First-principles data

| compound | space group | system | functional | remark | result | lab value |
|---|---|---|---|---|---|---|
| Co3 O14 P4 Sr1 | P2₁/c | - | r2SCAN+U | - | spin-spiral stabilization energy relative to the most stable collinear configuration 0.0 meV per magnetic atom; spin-spiral turn angle between the closest neighbors that turn, measured from collinear alignment 0.00 degrees; magnitude of the spin-spiral wave vector q 0 ° per nm | - |
| Fe2Ga3Al5 | C2 | - | r2SCAN | - | atomic volume 16 A^3/atom | - |
| BO (boron monoxide) | Pnnm | - | HSE06 | - | computed lowest direct bandgap 4.75 eV | - |
| CsCuCoF6 | C2/c | - | r2SCAN+U | - | density ρ 4.47 g/cm^3; formation energy ΔEcp relative to the most competing phases -3 meV atom⁻¹ | - |
| MnRh3Sb4 | Pbam | - | r2SCAN+rVV10 | - | density ρ 9.02 g/cm^3; formation energy ΔEcp relative to the most competing phases 58 meV atom⁻¹; cohesive energy Ec 4.47 eV/atom; DOS at the Fermi level 0.40 per eV per atom | - |
| HfZn3 | Fm-3m | (111) surface | r2SCAN | - | WF 4.6 eV | - |
| In1 La3 Ni1 S7 | P6₃ | - | HSE06 | - | computed electronic band gap 1.9 eV | - |
| Ga1 Ge1 Mn2 Zr1 | I4mm | - | r2SCAN | - | magnetic energy difference ΔE = E_other − EFM (lowest-energy other order) -36 meV per magnetic atom | - |
| Ce3 Er1 Eu1 N5 | P1̄ | - | r2SCAN | 4f moments left out; the magnetic order is undecided | total magnetic moment per atom 0.0 μ_B/atom | - |
| O6 Tc1 Ti2 | P2₁/c | - | r2SCAN | - | atomic volume 11 A^3/atom | - |
| O1 Zr3 | R3̄m | - | PBEsol | - | atomic volume 18 A^3/atom | O1 Zr3 (R-3c): volume = 17.83 Å³/atom (diffraction) |
| Al1 N3 Ti2 | P4/mmm | - | r2SCAN | - | ΔEf -1.7 eV/atom | - |